Computed values

Compound	Space group	System	Method	Remark	Result	experiment
MoNb2W3	P4/mmm	-	PBEsol	without LO-TO splitting	maximum zone-center phonon frequency (no LO-TO splitting) 259 1/cm	-
chalcopyrite CdGeAs2	I-42d	-	PBEsol	without LO-TO splitting	maximum zone-center phonon frequency (no LO-TO splitting) 259 1/cm	highest zone-centre phonon 274 cm⁻¹ (at room temperature, by Raman scattering, on a slice of an ingot)
InAl3P2Sb2	Cm	+2.25% shear strain between [010] and [001]	HSE06	-	lowest zone-centre optic mode frequency (negative when imaginary) 49.53 1/cm	-
Hf2Pt2GaSb	I-42d	-	PBEsol	-	C13 119.7 GPa; C33 219.5 GPa; C44 77.08 GPa; νH 0.315; vL (polycrystal) 4.311 km s⁻¹; aggregate shear-wave velocity VS 2.241 km s⁻¹	-
hafnium indium carbide MAX phase	-	under an applied pressure of 8 GPa	HSE06	-	calculated band gap Eg 0.00 eV	Hf2InC (211 MAX phase, P63/mmc) at ambient pressure: band gap 0 eV (a metal, no gap)
Mg4TeS3	Cm	-	PET-MAD-S 1.6 (machine-learned potential)	-	bulk elastic modulus 51 GPa	-
CsCa2TaO5	Immm	-	CAM-B3LYP	-	mean atomic volume 15.1 Å^3/atom	-
CaPdO3	P6322	-	HSE06	-	calculated band gap Eg 3.43 eV	-